Task: estimate the DFT-PBE result for tetragonal AsBeLi in P4/nmm ((110) biaxial strain, ε = +2.25%).
Answer: atomic volume 14.8 Å3/atom
Measurements on unstrained AsBeLi (P4/nmm) find a volume of 14.57 Å³/atom (diffraction).